DFT results

orthorhombic GeSnO4 (Cmmm, No. 65), substitutional Cl impurity at the O site (Cl_O) (next to 2 Ge and 1 Sn), 1 out of 16 by DFT (PBEsol) => lattice constant a 6.456 Å, lattice constant b 6.858 Å, lattice constant c 3.139 Å, mean distance from the doped site to its 3 nearest neighbours 2.420 Å, change in volume per atom 7.285 %
WCSe (Pmn21), sheet, 1 layer by PBE+D3(BJ) => density of states within about 0.2 eV of the Fermi level 0.469 states/eV per atom
monoclinic RhNi2Te4 (C2/m, No. 12) by MACE-MPA-0 (machine-learned potential) => bulk modulus 81 GPa
orthorhombic TiZr2HfN2 (Amm2, No. 38), (010)-oriented surface, 3.8 Å thick layer by DFT (PBE) => work function 3.54 eV
Al4PSb2As (Pmm2) by DFT (PBEsol) => mean distance from Sb to its 4 nearest neighbours 2.625 Å
monoclinic Al2Ni (P21/m, No. 11), (010)-oriented surface, 7.0 Å thick layer by optB88-vdW (remark: doubtful: it includes the strain energy of another functional's geometry) => surface energy 1.20 J/m2
In4Br3Cl, nanosheet by BLYP (remark: doubtful) => electron affinity 2.42 eV
GdNbO4 (C2/c) by DFT (PBE) => lattice constant a 7.226 Å, lattice constant b 11.23 Å, lattice constant c 5.171 Å, β of the conventional cell 132.0 °; vs experimental value: b = 11.09 Å (diffraction, on the paper's own axes)